compound; space group; system; expt.; method; remark; result
SnSiC2; P-4m2; -; -; r2SCAN; -; cell volume per atom 13 Å³/atom
rhombohedral LiAuF6; R-3, #148; -; -; HSE06@PBE; -; computed E_gap 4.3 eV
trigonal Ga4Te3Se; P3m1, #156; neutral Ga-on-Te antisite (site 2 of 3), vs. pure elements, 32 atoms/cell; -; LDA; doubtful: it includes the strain energy of another functional's geometry; defect formation enthalpy ΔHf 2.0 eV
monoclinic Pt4GeSi3; Pm, #6; Ag substitutional on Pt (site 3 of 4), 1 of 16 replaced; -; PBEsol; -; density of states within about 0.4 eV of the Fermi energy 0.273 states/eV per atom
white tin (Sn); -; (001)-oriented surface, 6.3-Å-thick slab; Sn (I41/amd): mean surface energy = 0.68 J/m² (solid at melting point); LDA (VWN); doubtful: it includes the strain energy of another functional's geometry; surface energy σ 0.4 J m⁻²
trigonal In3P2Sb; P3m1, #156; Te substitutional on Sb, 1 of 4 replaced; -; PET-OMat-S+D3(BJ) (machine-learned potential); -; ΔE_sub -0.5 eV
Bi3SbTa4Se16; -; sheet; -; PET-MAD-S 1.6 (machine-learned potential); -; mixing energy relative to isostructural SbTaSe4 and BiTaSe4 sheets 0.666 meV/atom
rhombohedral LaSc2RuO6; R3, #146; Zr substitutional on Sc (site 2 of 2), 12.5% Zr-doped; -; r2SCAN; doubtful: the cell isn't fully relaxed; "net spin magnetic moment per cell 3 Bohr magnetons; largest atomic spin magnetic moment 0.624 Bohr magnetons"
orthorhombic RuB2(100); Pmmn, #59; 4.3-Å-thick slab; -; MACE-MPA-0 (machine-learned potential); -; surface energy σ 2.4 J m⁻²
rhombohedral RbLaS2; R-3m, #166; neutral vacant La site, 28-atom host supercell; -; r2SCAN; -; "net spin magnetic moment per cell 3 Bohr magnetons; largest atomic spin magnetic moment 0.341 Bohr magnetons"
hexagonal BaSn5; P6/mmm, #191; -; a = 5.37, c = 7.097 Å (hexagonal, single crystal, 300 K, single-crystal X-ray diffraction); r2SCAN; -; "length of lattice vector a 5.396 Å; unit cell dimension c 7.228 Å"
marcasite-type FeSe2; Pnnm; Co substituting for Fe, 1 in 8; -; PBEsol; -; ΔE_sub 0.3 eV
monoclinic GeSiO4(100); P21, #4; 4.3-Å-thick slab; -; LDA; -; computed direct gap Eg,dir 4.291 eV
SrRuO3; Pnma; (001) surface, 8.4 Å film; -; PBE; -; "nearest-neighbor distance averaged over all atoms 2.060 Å; slab thickness d between the centres of the outermost atoms 7.666 Å; shortest nearest-neighbor distance 1.838 Å"
tetragonal LaSbTe(100); P4/nmm, #129; 11.1-Å-thick slab; -; PBE; -; surface energy σ 0.8 J m⁻²
stishovite (SiO2); P42/mnm; (110) surface, 6.0 Å film; SiO2 (phase not stated): electron affinity = 0.9 eV; PBE; -; EA 4.1 eV
rhombohedral TaNb5N6; R32, #155; Bi substitutional on Nb (site 1 of 3), 20% Bi-doped; -; SCAN; -; density of states within about 0.4 eV of the Fermi energy 0.313 states/eV per atom
trigonal CaMg2As2; P-3m1, #164; neutral Ca-on-Mg antisite, 30-atom host supercell; -; r2SCAN; -; "average outward relaxation of the first-neighbor shell around the defect 0.120 Å; displacement d_max of the most displaced host atom 0.134 Å"
orthorhombic SrCaH4(010); Pmc21, #26; 20.8-Å-thick slab; -; LDA; -; EA 1.4 eV
monoclinic Hg2ZnTeS2; Cm, #8; neutral Te-on-Zn antisite, 30-atom host supercell; -; LDA; doubtful; "net spin magnetic moment per cell 0.248 Bohr magnetons; largest atomic spin magnetic moment 0.112 Bohr magnetons"
monoclinic SnPbSi2O8; Pm, #6; -; -; MACE-MPA-0 (machine-learned potential); -; cell volume per atom 11 Å³/atom
trigonal W2SSe3; P3m1, #156; neutral vacant W site (next to 6 Se), 24-atom host supercell; -; TPSS; doubtful: the moment doesn't fit the electron count, so bands are partly filled on this k-mesh; "net spin magnetic moment per cell 0.750 Bohr magnetons; largest atomic spin magnetic moment 0.084 Bohr magnetons"
Al3In3WO12; R3; -; -; PBE0; -; computed E_gap 5.2 eV
MnCu; R-3m; (11-20) surface, 9.0 Å film; -; PET-OMat-S (machine-learned potential); not the ground state; surface energy σ 1.7 J m⁻²
hexagonal CoAg(10-10); P63/mmc, #194; 9.2-Å-thick slab; -; PBEsol; -; magnetic moment 0.8 μ_B/atom
rhombohedral In5As4Sb(11-20); R3m, #160; 4.4-Å-thick slab; -; PBEsol; -; VBM depth below vacuum 5.1 eV
cubic Si4GeC3; P-43m, #215; -; -; PBEsol; -; "mass density 3.617 g/cc; nearest-neighbor distance averaged over all atoms 1.995 Å; length of lattice vector a 4.664 Å; Ge–neighbour distance averaged over the 4 closest atoms 2.212 Å; C–neighbour distance averaged over the 4 closest atoms 1.964 Å"
PtCoCu4Ni2; P4/mmm; -; -; revPBE; -; "density of states within about 0.4 eV of the Fermi energy 1.142 states/eV per atom; spin polarization near the Fermi level -50.82 %; largest atomic spin magnetic moment 1.752 Bohr magnetons"
K2Au3; Immm; (100) surface, 7.3 Å film; -; PBEsol; -; work function Φ 3.2 eV
L10 CoPt; P4/mmm; -; net moment = 1.2 μB/atom; PBE; -; magnetic moment 1.1 μ_B/atom
Ag2Co2AlGaO6; Pmm2; -; -; CHGNet 0.3.0 (machine-learned potential); "not the ground state; doubtful: it relaxed to a cell whose proportions differ from the given one's by over 8%"; "Hill shear modulus 13.65 GPa; VRH Young's modulus 38.39 GPa; largest normal-mode wavenumber at the simulation cell's Brillouin-zone center 653.8 cm^-1; isotropic Poisson ratio (VRH) 0.407; polycrystalline longitudinal sound velocity 3.795 km/s; polycrystalline shear wave velocity 1.505 km/s"
Cu3Au-type Cu3Pt(111); -; 8.6-Å-thick slab; -; LDA; doubtful: it includes the strain energy of another functional's geometry; surface energy σ 2.2 J m⁻²